* aluminum nitride (AlN) (Fmm2, no. 42): DD-r2SCANH theoretical minimum direct energy gap 3.943 eV; vs experimental value: AlN (F-43m): smallest direct gap 5.93 eV (film, spectroscopic ellipsometry)
* NaLiGe2Cl6 (R3): MACE-MPA-0 (machine-learned potential) (remark: without LO-TO splitting) highest optical phonon frequency at Γ 296 cm^-1
* copper aluminum sulfide (CuAlS2) (Pmn2_1, no. 31): DFT-r2SCAN cell volume per atom 18.5 A^3/atom; vs experimental value: CuAlS2 (I-42d): volume 18.38 Å³/atom (diffraction)
* Sb3Cl14Br (I4/m, no. 87), same cell size and shape as P3Cl14Br: r2SCAN0 theoretical bandgap 2.33 eV
* Pd3Si4 (C2/m, no. 12): MS-B86bl (remark: doubtful: it includes the strain energy of another functional's geometry) formation energy from the elements -0.33 eV/atom
* Ba6Bi3O2 (I4/mmm, no. 139): DFT (LDA) cell volume per atom 34.4 A^3/atom
* Mg2SeTe (Cm), Cm order: MACE-MPA-0 (machine-learned potential) polycrystalline shear wave velocity 2.047 km/s, ΘD (elastic) 218.7 K
* C12H16Cl2AuN4O2 (P-1), -1.6% biaxial strain in the (001) plane: rVV10 theoretical bandgap 0.00 eV
* AuAgF6 (P312, no. 149): SevenNet-0 (machine-learned potential) lowest optical phonon frequency at Γ (imaginary shown as negative) 73.73 cm^-1
* Li2MnCl4 (I-4), spins parallel: DFT-r2SCAN theoretical bandgap 4.12 eV
* perfluoronaphthalene (C10F8), +2.4% axial strain in the [010] direction: rVV10 (remark: doubtful) CBM effective mass 8.14 m_0
* Mg3Cd3Se4Te2 (P3m1, no. 156): DFT-PBEsol C13 31.26 GPa, C33 72.08 GPa, C44 11.91 GPa, Poisson's ratio from the Hill-averaged bulk and shear moduli 0.358, polycrystalline P-wave velocity 3.717 km/s, polycrystalline shear wave velocity 1.747 km/s
* BeO (P42/mnm), -2% uniaxial strain along [100]: DFT-HSE06 cell volume per atom 7.0 A^3/atom; vs experimental value: unstrained BeO (P42/mnm): volume 6.97 Å³/atom (diffraction)
* T′-lanthanum cuprate (I4/mmm, no. 139), under biaxial strain of +1.6% in the (100) plane: optB88-vdW+U average DOS within approximately ±0.2 eV of the Fermi level 0.199 states/eV per atom
* ZnTe (P63/mmc): DFT-PBEsol average DOS within approximately ±0.2 eV of the Fermi level 0.285 states/eV per atom, mean Fermi speed 5.665 10⁵ m/s
* AgH4WNO4 (I-4, no. 82): HSE06+D3 theoretical minimum direct energy gap 4.825 eV, median optical transition energy 10.52 eV
* Sb2Sc2Se3Te3 (R3m, no. 160): rev-vdW-DF2 cell volume per atom 27.8 A^3/atom
* Cd5S2Te3 (R-3m, no. 166): PET-OMAD-S (machine-learned potential) cell volume per atom 24.0 A^3/atom
* KTlPb2Br6 (R3, no. 146): sX-LDA theoretical minimum direct energy gap 2.877 eV, median optical transition energy 5.805 eV
* Mn3Ag11 (C2/m): SevenNet-l3i5 (machine-learned potential) cell volume per atom 17.5 A^3/atom
* Pt3AuSb8 (R-3): PET-MAD-S 1.6 (machine-learned potential) C44 48.06 GPa, Poisson's ratio from the Hill-averaged bulk and shear moduli 0.286, polycrystalline P-wave velocity 3.804 km/s, polycrystalline shear wave velocity 2.082 km/s, ΘD (elastic) 241.0 K
* C6H10Se6 (C2, no. 5), pressure: 6 GPa: rVV10 cell volume per atom 11.6 A^3/atom
* Ti2Ni2SiGe (P21/m), at 4 GPa: DFT-PBEsol (remark: doubtful: the average over energy may be far from the value at the Fermi level itself, and can even change the other way) average DOS within approximately ±0.4 eV of the Fermi level 0.515 states/eV per atom
* NbIrAgAl (P4_2/mmc, no. 131): DFT-HSE06 (remark: doubtful: it includes the strain energy of another functional's geometry) formation energy from the elements -0.25 eV/atom